DFT results

Compound & Space group & measured & Theory & Remark & Result \\
\hline
perovskite BaSnO3 & - & electronic permittivity 4.3 (cubic perovskite, single crystal, 300 K, spectroscopic ellipsometry), refractive index 1.92 (cubic perovskite, single crystal, at 1800 nm) & r²SCAN & - & high-frequency relative permittivity 4.35; phonon contribution to the static permittivity 14.0; real part of the refractive index 2.09; optical anisotropy Δn 0.000; sub-bandgap reflectance 0.124; electronic polarisability 8.88 Å³ per formula unit \\
CaB5O7F3 & Cmc21 & - & HSE06 & - & high-frequency relative permittivity 2.31; real part of the refractive index 1.52; optical anisotropy Δn 0.092; sub-bandgap reflectance 0.043; electronic polarisability 11.9 Å³ per formula unit \\
Li2PbO3 & C2/c & - & r²SCAN & - & high-frequency relative permittivity 4.85; phonon contribution to the static permittivity 22.8; real part of the refractive index 2.20; optical anisotropy Δn 0.171; sub-bandgap reflectance 0.141; electronic polarisability 8.60 Å³ per formula unit \\
magnesium zinc telluride MgZnTe2 & Cm, #8 & - & r2SCAN and r2SCAN+rVV10 & - & high-frequency relative permittivity 6.22; phonon contribution to the static permittivity 2.50; real part of the refractive index 2.49; optical anisotropy Δn 0.054; sub-bandgap reflectance 0.183; electronic polarisability 18.6 Å³ per formula unit \\
Sr3Cu2Sc2O5Se2 & I4/mmm, #139 & - & r²SCAN & - & high-frequency relative permittivity 5.39; real part of the refractive index 2.32; optical anisotropy Δn 0.126; sub-bandgap reflectance 0.158; electronic polarisability 31.8 Å³ per formula unit; highest polar longitudinal optical phonon frequency 812 cm^-1 \\
gallium rhodium oxide GaRhO3 & R-3, #148 & - & HSE06 & - & high-frequency relative permittivity 5.54; real part of the refractive index 2.35; optical anisotropy Δn 0.022; sub-bandgap reflectance 0.163; electronic polarisability 7.32 Å³ per formula unit \\
samarium tin fluoride SmSnF7 & P2_1/c, #14 & - & HSE06 & - & high-frequency relative permittivity 2.12; real part of the refractive index 1.46; optical anisotropy Δn 0.005; sub-bandgap reflectance 0.035; electronic polarisability 8.89 Å³ per formula unit \\
LaCr3(BO3)4 & R32, #155 & - & HSE06 & - & high-frequency relative permittivity 3.74; real part of the refractive index 1.93; optical anisotropy Δn 0.094; sub-bandgap reflectance 0.101; electronic polarisability 22.8 Å³ per formula unit \\
calcium ruthenium oxide Ca2RuO4 & Pbca, #61 & - & HSE06 & - & high-frequency relative permittivity 4.93; real part of the refractive index 2.22; optical anisotropy Δn 0.138; sub-bandgap reflectance 0.144; electronic polarisability 12.1 Å³ per formula unit \\
PrZnSbO & P4/nmm, #129 & - & r²SCAN & - & high-frequency relative permittivity 10.3; phonon contribution to the static permittivity 13.2; real part of the refractive index 3.21; optical anisotropy Δn 0.504; sub-bandgap reflectance 0.276; electronic polarisability 15.3 Å³ per formula unit \\
Ca2BiSbO6 & R3, #146 & - & HSE06 & - & high-frequency relative permittivity 4.24; real part of the refractive index 2.06; optical anisotropy Δn 0.012; sub-bandgap reflectance 0.120; electronic polarisability 17.6 Å³ per formula unit \\
CrBr2 & C2/m & - & r2SCAN+U+rVV10 and HSE06 & - & high-frequency relative permittivity 3.76; phonon contribution to the static permittivity 2.25; real part of the refractive index 1.94; optical anisotropy Δn 0.245; sub-bandgap reflectance 0.102; electronic polarisability 9.16 Å³ per formula unit \\
KYbSiS4 & P21 & - & HSE06 & - & high-frequency relative permittivity 4.17; real part of the refractive index 2.04; optical anisotropy Δn 0.268; sub-bandgap reflectance 0.117; electronic polarisability 21.2 Å³ per formula unit \\
NH4VO3 & Pbcm, #57 & refractive index 1.925 (powder, at 589 nm, greatest principal value, grain immersion in white light) & r2SCAN and r2SCAN+rVV10 & has imaginary modes & high-frequency relative permittivity 3.31; real part of the refractive index 1.82; optical anisotropy Δn 0.091; sub-bandgap reflectance 0.085; electronic polarisability 8.38 Å³ per formula unit; highest polar longitudinal optical phonon frequency 3428 cm^-1 \\
gamma-In2Se3 & - & In2Se3 (phase not stated): electronic permittivity 9.53 & r2SCAN and r2SCAN+rVV10 & - & high-frequency relative permittivity 6.80; phonon contribution to the static permittivity 5.79; real part of the refractive index 2.61; optical anisotropy Δn 0.031; sub-bandgap reflectance 0.199; electronic polarisability 22.7 Å³ per formula unit \\
schaurteite (Ca3Ge(SO4)2(OH)6·3H2O) & - & Ca3Ge(SO4)2(OH)6(H2O)3 (schaurteite): refractive index 1.569 (at 589 nm) & HSE06 & - & high-frequency relative permittivity 2.47; real part of the refractive index 1.57; optical anisotropy Δn 0.020; sub-bandgap reflectance 0.049; electronic polarisability 26.5 Å³ per formula unit \\